Calculations on TiPdSi4 in Amm2 with SevenNet-l3i5 (machine-learned potential) yield an energy of formation of -0.3 eV/atom.
Experiment gives TiO2 (P42/mnm) a volume of 10.38 Å³/atom (diffraction). With LDA, we obtain for TiO2 in P42/nmc a volume of 9 Å³/atom.
With GFN1-xTB (tight binding), we obtain for Bi8Se3S in P3m1 (remark: doubtful: it relaxed to a cell whose proportions differ from the given one's by over 8%; without LO-TO splitting) a top optical phonon of 247 cm-1.
With PBEsol, we obtain for Si6C4SnGe in P1 (+1% biaxial strain in the (001) plane, other dimensions held) (remark: doubtful: it relaxed to a cell whose proportions differ from the given one's by over 8%) a density of states within about 0.4 eV of the Fermi level of 0.206 states/eV per atom, an energy relative to the unstrained cell of 2.750 meV/atom and a mean in-plane stress, positive in tension of 3.096 GPa.
Calculations on Cu4CdZnSn2S8 in P-42m (-0.5% biaxial strain in the (001) plane) with HSE06 yield a computed smallest direct gap of 1.157 eV.
Calculations on Al3InN4 in P-43m with PBE yield a lowest optical phonon at the zone centre (negative if imaginary) of 192.4 cm⁻¹.
Measurements on unstrained ZnS (sphalerite, F-43m) find a static permittivity of 8.3 (at 10^12 Hz). Calculations on 4H-ZnS in P63mc (applied [11-20]–[1-100] shear of +4.5%) with PBEsol yield a static permittivity of 9.
With PBEsol, we obtain for Ru3SnC in Pm-3m (same cell size and shape as Mn3SnC) a mean distance to the nearest neighbour of 2.084 Å and a mean distance from the Ru site to its 2 nearest neighbours of 1.925 Å.
With PBE+D3(BJ), we obtain for Re2Se3Te in P3m1 (on the lattice of W2Se3Te) a mean distance to the nearest neighbour of 2.552 Å and a mean distance from the Re site to its 6 nearest neighbours of 2.575 Å.
In the lab, ZrSiSe (P4/nmm) shows a bulk modulus of 80 GPa (tetragonal P4/nmm, 298 K, Birch-Murnaghan fit, B0' = 16, high-pressure synchrotron XRD). Calculations on ZrSiSe in P4/nmm with PBEsol yield a bulk modulus of 119 GPa.
In experiments on MgZn3O4 (alloy, P63mc), the band gap is 3.83 eV (film, optical absorption). Calculations on MgZn3O4 in P3m1 with GW (G₀W₀@PBEsol) yield a computed band gap of 2.5 eV.
With PBE, we obtain for a sheet of VSe2 a largest spin moment on one atom of 0.999 μB.
With MACE-MPA-0+D3(BJ) (machine-learned potential), we obtain for K5SeCl3 in P-62m an energy of formation of -1.6 eV/atom.
With PBE, we obtain for Ta7Mn6C8 in P6/m a net moment of 0.3 μB/atom.
With SevenNet-l3i5 (machine-learned potential), we obtain for SiGe9 in Imm2 (biaxial ε∥ = -1%, (100) plane) a volume of 23 Å³/atom.
With LDA, we obtain for GaInN2 in R-3m (remark: doubtful: it includes the strain energy of another functional's geometry) an energy of formation of -0.1 eV/atom.